Computed values

We ran DFT-PBEsol on zirconium mercury nitride (Zr₂HgN₂) [P4mm, #99] and found that its volume is 19 A^3/atom.

When aluminum indium arsenide (AlIn₃As₄) [P4̄3m, #215] is calculated with PET-OMat-S (machine-learned potential), the volume is 28 A^3/atom.

We ran MACE-MPA-0 (machine-learned potential) on Au3Cu3Sn2 [Pmm2] and found that its volume is 18 A^3/atom.

When PtSb (P63/mmc) is measured, the volume is 20.20 Å³/atom (diffraction). We ran DFT-r2SCAN on NiAs-type PtSb [P63/mmc] and found that its volume is 21 A^3/atom.